Compound	Space group	Theory	Volume per atom [Å^3/atom]	expt.
tetragonal γ-LiAlO₂	-	r2SCAN+D4	10	volume 10.43 Å³/atom (345 K, diffraction)
orthorhombic Cl4 Cu1 Rb2	Cmce	PBE0	30	volume 28.70 Å³/atom (diffraction)
Nd3Ni13B2	P6/mmm	HSEsol	13	volume 13.14 Å³/atom (diffraction)
Si	-	revPBE	21	volume 20.02 Å³/atom (diffraction)
ScRh3	Pm-3m	PBEsol	14	volume 14.93 Å³/atom (diffraction)
tetragonal Al1 Ge1 Na1	P4/nmm	LAK	21	volume 21.46 Å³/atom (diffraction)
NbCo3	P63mc	AM05	12	-
MgS	F-43m	optB86b-vdW	23	MgS (Fm-3m): volume 17.61 Å³/atom (diffraction)